First-principles data

beta-gallium monoselenide in P6_3/mmc, No. 194, +1.6% biaxial strain in the (0001) plane, other dimensions held
functional: HSEsol
computed Eg: 1.30 eV
measured: unstrained GaSe (P63/mmc): band gap 2.0 eV